{"formula": "Sn4Ga2Pd3", "sg": "P-3m1", "xc": "DFT (r2SCAN)", "average volume per atom [Å³/atom]": 21}
{"formula": "silica (SiO2)", "sg": "I-42d", "xc": "DFT (r2SCAN)", "average volume per atom [Å³/atom]": 15, "experiment": "SiO2 (P3221): volume 12.56 Å³/atom (diffraction)"}
{"formula": "Ir6AuMg5Ca12O36", "sg": "P-1", "xc": "DFT (r2SCAN)", "average volume per atom [Å³/atom]": 12}
{"formula": "Ga4Pt3Ge3", "sg": "Im-3m", "xc": "DFT (r2SCAN)", "average volume per atom [Å³/atom]": 17}
{"formula": "strontium oxide (SrO)", "sg": "R-3m", "xc": "DFT (r2SCAN)", "average volume per atom [Å³/atom]": 17, "experiment": "SrO (Fm-3m): volume 17.18 Å³/atom (diffraction)"}
{"formula": "CsRbSi4O9", "sg": "P63", "xc": "DFT (r2SCAN)", "average volume per atom [Å³/atom]": 13}
{"formula": "MgIr2", "sg": "P63/mmc", "xc": "DFT (r2SCAN)", "average volume per atom [Å³/atom]": 16, "experiment": "volume 16.17 Å³/atom (diffraction)"}
{"formula": "Mg10C9N18BrCl", "sg": "P-3m1", "xc": "r2SCAN+rVV10", "average volume per atom [Å³/atom]": 12}
{"formula": "SnPt4", "sg": "I4/m", "xc": "DFT (r2SCAN)", "average volume per atom [Å³/atom]": 16}
{"formula": "W4Pt2C3", "sg": "P63/mmc", "xc": "DFT (r2SCAN)", "average volume per atom [Å³/atom]": 12}
{"formula": "Sr23SiO24", "sg": "Pm", "xc": "DFT (r2SCAN)", "average volume per atom [Å³/atom]": 17}
{"formula": "Ni16Dy6Si7", "sg": "Fm-3m", "xc": "DFT (r2SCAN)", "average volume per atom [Å³/atom]": 14}
{"formula": "copper (Cu)", "xc": "DFT (r2SCAN)", "average volume per atom [Å³/atom]": 11, "experiment": "volume 11.81 Å³/atom (diffraction)"}
{"formula": "B7N5", "sg": "C2/m", "xc": "DFT (r2SCAN)", "average volume per atom [Å³/atom]": 10}
{"formula": "Sn8Cu2ZrHfSb4", "sg": "I4/mmm", "xc": "DFT (r2SCAN)", "average volume per atom [Å³/atom]": 25}
{"formula": "Nb4Al3MgSr8O24", "sg": "P4/m", "xc": "DFT (r2SCAN)", "average volume per atom [Å³/atom]": 12}